Computed values

Compound; Space group; System; Method; Remark; Result; experimental value
InS; -; two-dimensional crystal, 2L, parallel orientation, S eclipsing S; PBE+D3(BJ); -; electron affinity 4.7 eV; -
C2NbTa; P-3m1; -; r2SCAN; -; theoretical band gap Eg 0.0 eV; -
Ge4NbSi4VW2; Pmmm; 1/1 superlattice; PBE; -; "crystallographic density Dx 8.645 g/cm³; average distance from each atom to its closest neighbor 2.649 angstrom; lattice parameter a 4.641 angstrom; unit-cell edge length b 4.652 angstrom; c-axis lattice parameter 8.136 angstrom; average bond length from V to its 10 closest atoms 2.666 angstrom"; -
NiAuZn2; P4/mmm; -; PBE; -; mean atomic volume 14 Å3/atom; -
FGeSiY3; Pmm2; 1/1 superlattice; PBEsol; -; mean atomic volume 23 Å3/atom; -
alpha-Ti; -; -; LDA; -; near-Fermi-level density of states (DOS, window half-width ≈ 0.4 eV) 1.319 states/eV per atom; -
Bi2S3; -; two-dimensional crystal, two stacked monolayers, same orientation, sulfur above deeper-lying sulfur; SCAN; -; ionisation energy 6.4 eV; -
SeTeZn2; P-4m2; -; PBEsol; -; mean atomic volume 25 Å3/atom; -
GaInSSe; -; two-dimensional crystal, 2L, θ = 180°, Se atop Ga; PBE+D3(BJ); -; ionisation energy 5.9 eV; -
GaO3Sc; R3c; -; SevenNet-l3i5 (machine-learned potential); -; ΔHf -2.6 eV/atom; -
Ru2ZnSn; P4/mmm; -; optB88-vdW; -; near-Fermi-level density of states (DOS, window half-width ≈ 0.4 eV) 1.056 states/eV per atom; -
HfMoSi4TiW; Pmm2; 1/1 superlattice; PBE; -; theoretical band gap Eg 0.0 eV; -
CsI6KSn2; P4/mmm; 1/1 superlattice; PBE; -; ΔHf -1.0 eV/atom; -
NaO3Ta; Amm2; -; SevenNet-0+D3(BJ) (machine-learned potential); doubtful; ΔHf -2.7 eV/atom; NaO3Ta (orthorhombic perovskite, Pnma): formation enthalpy -1378 kJ/mol, or -2.856 eV/atom (powder, 298 K, oxide melt solution calorimetry with thermochemical cycle)
BiCuPdSn; P3m1; -; optB88-vdW; -; mean atomic volume 22 Å3/atom; -
L10 NiPd; -; 1/1 superlattice; PBEsol; -; ΔHf 0.0 eV/atom; -
Br2Fe; -; two-dimensional crystal, 2L, parallel, top-layer Br over bottom-layer Fe; r2SCAN+rVV10; -; work function φ 5.3 eV; -
S2Ta; -; two-dimensional crystal, bilayer, 180° twist, S above a hollow site; rev-vdW-DF2; -; work function φ 6.2 eV; -
S2W; -; two-dimensional crystal, 2L, parallel orientation, S eclipsing S; HSE06; -; electron affinity 3.7 eV; -
AsMg3P; P3m1; 1/1 superlattice; HSE06@PBE; -; theoretical band gap Eg 1.7 eV; -
GaInS2; -; two-dimensional crystal, bilayer, 0° twist, S at the hollow site; PBE+D3(BJ); -; bilayer binding energy 0.288 J/m^2; -
HfSTe; -; two-dimensional crystal, double layer, interlayer rotation 180°, S–S eclipsed across the interface; optB86b-vdW; -; near-Fermi-level density of states (DOS, window half-width ≈ 0.2 eV) 0.220 states/eV per atom; -
CoFe2Pt3Rh2; Pmm2; -; PBE; -; ΔHf -0.1 eV/atom; -
SnGeSeTe; Pmc21; -; r2SCAN; doubtful: it includes the strain energy of another functional's geometry; ΔHf -0.2 eV/atom; -
Ga2SeTe; -; two-dimensional crystal, 2L, parallel, top-layer Te over bottom-layer Se; LDA; doubtful; electron affinity 4.6 eV; -
C2Cs2Pt; P-3m1; -; PBE; doubtful; electron effective mass m* 0.35 m0; -
CPbSiSn; Pm; 2/2 superlattice; PET-OMAD-S (machine-learned potential); -; mean atomic volume 22 Å3/atom; -
O3Te; R-3c; -; r2SCAN; doubtful: it includes the strain energy of another functional's geometry; ΔHf -0.9 eV/atom; formation enthalpy -348 kJ/mol, or -0.902 eV/atom (298 K)
cubic perovskite BaO3Sn; -; -; rigid-ion Morse (force field); -; mean atomic volume 14 Å3/atom; volume 13.87 Å³/atom (diffraction)
MoSe2; -; sheet, two layers, turned 180°, Se over a hollow; HSE06@PBE; -; theoretical smallest valence-to-conduction band gap at the same k-point 2.084 eV; -
O3PV; -; two-dimensional crystal, double layer, interlayer rotation 180°, O–O eclipsed across the interface; PBE+D3(BJ); doubtful: the cells may be in different spin or electronic states, so their differences needn't come from the stated change; magnetic moment per atom 0.6 μ_B/atom; -
CdMgTe2; P-4m2; -; PBEsol; -; mean atomic volume 34 Å3/atom; -